| formula | space group | system | theory | remark | result | experimental value |
|---|---|---|---|---|---|---|
| HfAgCuMgTe₄ | #82 | - | PBEsol | - | atomic volume 30.6 Å3/atom | - |
| In₃AlAs₂Bi₂ | #156 | keeping the In₃AlAs₂Sb₂ lattice | PBEsol | - | theoretical bandgap energy 0.00 eV | - |
| TiPd2In | Fm-3m | - | RPA@r2SCAN | - | E_f -0.65 eV atom⁻¹ | - |
| Y2PdSi | Amm2 | - | PET-OMAD-S (machine-learned potential) | without LO-TO splitting | highest Γ-point phonon frequency 289 cm-1 | - |
| orthorhombic Sb2Se3 | Pnma | - | HSE06+D3 | - | theoretical bandgap energy 1.42 eV | band gap 1.2 eV (orthorhombic) |
| Ti₂Hf₃Sc | #38 | - | HSE06 | - | theoretical bandgap energy 0.00 eV | - |
| Pb₄Sn₅Si | #160 | - | HSE06 | - | E_f 0.19 eV atom⁻¹ | - |
| ZnCd₆Te₇ | #160 | - | PBEsol | - | frequency of the lowest Γ-point optical mode (negative values denote imaginary frequencies) 16.78 cm-1 | - |
| Cu₂LuMg | #225 | - | HISS | - | bulk modulus B0 71 GPa | - |
| CaLa2Pt3 | P4/mmm | - | HSE06 | - | atomic volume 23.6 Å3/atom | - |
| Al₂CuAgO₄ | #187 | (0001) in-plane biaxial strain of -2.4% | r2SCAN | - | εzz (z normal to the (0001) plane) 0.669 % | - |
| Ga₄N₃As | #156 | (101̄0) biaxial strain, ε∥ = +3%, ε⊥ = 0 | r2SCAN | - | electron-phonon interaction constant lambda 0.250; electronic mean free path at room temperature 22.16 nm | - |
| Ca₂CN₂I₂ | #12 | - | r2SCAN | without LO-TO splitting | highest Γ-point phonon frequency 2078 cm-1 | - |
| GaNi₂Pd | #123 | (110) in-plane biaxial strain of +0.8% | MS-PBEl | - | magnetic moment per atom 0.25 μB/atom | - |
| CuPdCa | #74 | - | r2SCAN+rVV10+SOC | - | E_f -0.47 eV atom⁻¹ | - |
| ScYSeS | #6 | - | r2SCAN | - | E_f -2.06 eV atom⁻¹ | - |
| half-Heusler lithium zinc antimonide | - | - | LDA | - | theoretical lowest direct band-gap energy E_dir 0.868 eV | - |
| zinc diphosphide | #194 | - | PBEsol | - | atomic volume 15.3 Å3/atom | ZnP2 (P41212): volume 19.99 Å³/atom (diffraction) |
| AlGa₂BAs₄ | #156 | - | HSE06 | - | theoretical lowest direct band-gap energy E_dir 0.623 eV; hole eff. mass (directional harmonic avg.) 0.195 mₑ | - |
| Ga₃PO₇ | #160 | - | LDA | - | E_f -2.25 eV atom⁻¹ | - |
| HgBa₂O₃ | #166 | - | HSE06 | - | theoretical lowest direct band-gap energy E_dir 3.542 eV | - |
| RuCr₃Ta₄N₄ | #107 | - | r2SCAN | - | atomic volume 11.2 Å3/atom | - |
| GaHgBr₄ | #2 | keeping the HgGaCl₄ lattice | r2SCAN+D3(BJ) | without LO-TO splitting | highest Γ-point phonon frequency 304 cm-1 | - |
| TiV4W | F-43m | - | PBEsol | without LO-TO splitting | highest Γ-point phonon frequency 401 cm-1 | - |